Calculated properties

Calculations on Ra2ZnBi2 (Ibam, No. 72) with PET-MAD-S 1.6 (machine-learned potential) yield a lowest zone-centre optic mode frequency (negative when imaginary) of 45.89 cm-1. Calculations on YAlGe (I4/mmm) with MVS yield a DOS near EF (about ±0.4 eV) of 0.326 states/eV per atom. Calculations on MgNiIn (100) (Pnma, No. 62) (film thickness 4.3 Å) with HSE06 yield a work function φ of 3.50 eV. Calculations on the (001) surface of TaO2 (P21/c) (5.1 Å film) with HSE06 yield a calculated bandgap energy of 1.56 eV. Measurements on TaO2 (P42/mnm) find a band gap of 0.3 eV (film, spectroscopic ellipsometry). Calculations on Ca2Ir2Ni (Immm, No. 71) with PBEsol+DMFT yield a highest long-lived on-site d-electron moment in the paramagnetic (PM) phase of 0.142 μB, a largest instantaneous d-electron local moment of 0.986 μB and a QP mass enhancement of 1.214. With PBEsol, we obtain for Ni substituting for Sn in L12 Pt3Sn (Pm-3m) (1 in 8) a DOS near EF (about ±0.4 eV) of 0.598 states/eV per atom, a spin polarization near EF of -21.81 % and a highest spin magnetic moment among all atomic sites of 1.020 μB. With r2SCAN, we obtain for Ir4Cu3Ni (Fmm2, No. 42) a DOS near EF (about ±0.4 eV) of 0.974 states/eV per atom and a mixing enthalpy with respect to Pmmn IrNi and Pmmn IrCu of 8.802 meV/atom. With HSE06, we obtain for the (110) surface of RbK2H2F (I4/mmm) (11.2 Å film) a calculated lowest direct bandgap of 3.760 eV. Calculations on Zn_Sc⁰ in ScZnCrO4 (Imma, No. 74) (periodic cell with 28 atoms) with r2SCAN yield a mean outward NN displacement Δr around the defect of 0.010 Å and a maximum change in position of a host atom of 0.051 Å. With MS-PBEl, we obtain for the (001) surface of Sr2Au (Pnnm) (4.5 Å film) (remark: doubtful: it includes the strain energy of another functional's geometry) a surface energy per unit area of 0.51 J m⁻². With vdW-DF2, we obtain for Sc3NiAl3Si2 (10-10) (P-62m, No. 189) (film thickness 11.3 Å) a work function φ of 3.73 eV. With PBEsol, we obtain for TiMn2Sb (110) (Fm-3m, No. 225) (film thickness 8.5 Å) (remark: doubtful) a mean nearest-neighbour (NN) spacing of 2.530 Å, a distance between the top and bottom atomic planes of the slab of 6.901 Å and a minimum interatomic distance of 2.507 Å.